Computed values

formula & symmetry & system & measured & method & remark & result \\
\hline
tausonite (SrTiO$_3$) & - & (001) plane strained biaxially by +2.4% & unstrained SrTiO3 (Pm-3m): band gap 3.2 eV (298 K) & WC & - & calculated E$_g$ 1.7 eV \\
Cd2SSe & - & sheet & - & DFT-PBEsol & - & average nearest-neighbour interatomic distance 2.663 Å; vertical distance between the top and bottom atoms 3.128 Å; a 3.790 Å; average distance from the Cd site to its 3 nearest neighbors 2.697 Å \\
AgGa & Pm$\bar{3}$m, No. 221 & - & a = 3.171 Å (diffraction) & DFT-r2SCAN & - & crystal density 8.472 g cm⁻³; average nearest-neighbour interatomic distance 2.828 Å; a 3.265 Å; average distance from the Ga site to its 8 nearest neighbors 2.828 Å \\
NbVO$_5$ & Cm, No. 8 & (001) plane strained biaxially by -3.6% & - & DFT-PBEsol & - & energy relative to the unstrained structure 34.15 meV atom⁻¹; avg. in-plane stress (+ = tension) -10.77 GPa \\
La2Si2O7 & P21/m & - & - & MACE-MPA-0+D3(BJ) (machine-learned potential) & - & heat of formation -3.4 eV atom⁻¹ \\
Nb$_3$MoCrN$_5$ & P3m1, No. 156 & at 6 gigapascals & - & DFT-PBEsol & - & ΔV/V -1.670 % \\
Nb$_4$BPS$_2$ & P$\bar{3}$m1, No. 164 & - & - & DFT (LDA) & - & near-Fermi-level density of states (DOS, window half-width ≈ 0.2 eV) 0.512 states/eV per atom \\
wurtzite GaAs & P63mc & +1.2% biaxial strain in the (0001) plane & unstrained GaAs (F-43m): volume 22.59 Å³/atom (diffraction) & PBE+D3(BJ) & - & atomic volume 24 Å³ per atom \\
Ge4SSe2Te & Pm & +1% biaxial strain in the (001) plane & - & DFT-r2SCAN & - & reciprocal of the direction-averaged inverse hole effective mass 0.598 m0 \\
Th$_2$Co$_{17}$ & R$\bar{3}$m, No. 166 & - & saturation moment per atom 1.27 μB (Th2Zn17 type, 0 K) & DFT (LDA) & - & magnetic moment per atom 1.2 Bohr magnetons per atom \\
GaAl$_2$Sb$_3$ & I$\bar{4}$m2, No. 119 & uniaxially strained by +0.5% along [001] & - & DFT-PBEsol & - & ⟨ε$_⊥$⟩ -0.164 % \\
ScYN$_2$ & P4/mmm, No. 123 & - & - & DFT-HSE06 & - & calculated E$_g$ 0.9 eV \\
Zr$_2$Ag & I4/mmm, No. 139 & - & - & DFT-r2SCAN & - & heat of formation -0.1 eV atom⁻¹ \\
M-YTaO4 & C2/c & - & formation enthalpy -2067 kJ/mol (powder, 298 K, oxide melt solution calorimetry) & DFT-r2SCAN & doubtful: it includes the strain energy of another functional's geometry & heat of formation -3.6 eV atom⁻¹ \\
B3 ZnO & - & - & band gap 3.27 eV (zinc blende) & WC & - & calculated E$_g$ 0.6 eV \\
PbTiN2 & P3m1 & - & - & PET-MAD-S 1.6+D3(BJ) (machine-learned potential) & - & heat of formation -0.7 eV atom⁻¹ \\
EuRu$_8$Zn$_3$ & I4$_1$/amd, No. 141 & - & - & PBE+U & - & atomic volume 16 Å³ per atom \\
Fe3Ni2 & C2/m & +1.2% biaxial strain in the (100) plane & - & DFT-PBEsol & doubtful: the cells may differ in a second way, such as a distortion that only some of them made, so their differences needn't come from the stated change & near-Fermi-level density of states (DOS, window half-width ≈ 0.2 eV) 0.965 states/eV per atom; DOS spin polarization near E$_F$ -42.27 %; energy relative to the unstrained structure -0.791 meV atom⁻¹ \\
HgZn4S5 & R3m & - & - & DFT-PBEsol & - & elastic Debye temperature θ$_D$ 292.1 K \\
RbNaHI & P4mm, No. 99 & uniaxially strained by +2% along [001] & - & DFT-PBEsol & - & calculated E$_g$ 3.2 eV \\
Mn$_3$AlC & Pm$\bar{3}$m, No. 221 & - & - & RPBE & - & atomic volume 11 Å³ per atom \\
L10 FePt & P4/mmm & - & ordered moment 2.8 μB (for Fe, by neutron diffraction, on a bulk sample) & LAK & - & near-Fermi-level density of states (DOS, window half-width ≈ 0.2 eV) 0.540 states/eV per atom; mean Fermi velocity ⟨v$_F$⟩ 5.871 10⁵ m/s; DOS spin polarization near E$_F$ -53.24 %; maximum local spin moment 3.276 μ_B \\
MgSiO3 & Cm & - & - & MACE-MPA-0 (machine-learned potential) & - & lowest q = 0 optical phonon frequency ν$_{opt}$ (minus sign if imaginary) 82.10 cm-1 \\
BiSbTe$_3$ & - & freestanding sheet, under an in-plane biaxial strain of -3% & - & DFT-PBEsol & - & average nearest-neighbour interatomic distance 3.008 Å; vertical distance between the top and bottom atoms 7.654 Å; shortest Bi–X distance (X in the first shell) 3.007 Å; distance from bismuth to the furthest atom in its first coordination sphere 3.202 Å \\
Mg$_7$Mn & Fm$\bar{3}$m, No. 225 & using the Mg$_7$Ti cell parameters & - & DFT-PBE & - & calculated E$_g$ 0.0 eV \\
Si2CO6 & C2 & - & - & optB88-vdW & - & bulk modulus K 94 GPa \\
brannerite CdV$_2$O$_6$ & - & (010) plane strained biaxially by +3% & - & r2SCAN+rVV10 & - & average electron effective mass 1.65 m0 \\
Sr$_2$FeNiO$_6$ & P4/mmm, No. 123 & shear strain of +1.12% between the [001] and [100] directions & - & DFT-PBE & doubtful & DOS spin polarization near E$_F$ -40.87 % \\
Heusler LiAg$_2$In & - & - & - & WC & - & lowest q = 0 optical phonon frequency ν$_{opt}$ (minus sign if imaginary) 92.44 cm-1 \\
TaNb$_3$O$_8$ & Cmmm, No. 65 & +2% biaxial strain parallel to (001), zero out-of-plane strain & - & DFT-PBE & - & near-Fermi-level density of states (DOS, window half-width ≈ 0.4 eV) 0.468 states/eV per atom; avg. in-plane stress (+ = tension) 9.814 GPa \\
TaNbC & P3m1 & +1.5% biaxial strain in the (11-20) plane & - & SevenNet-l3i5 (machine-learned potential) & - & energy relative to the unstrained structure 8.144 meV atom⁻¹; avg. in-plane stress (+ = tension) 6.027 GPa \\
Li$_2$GeO$_3$ & Cmc2$_1$, No. 36 & (010) plane strained biaxially by +0.5% & - & DFT-r2SCAN & - & average electron effective mass 0.53 m0 \\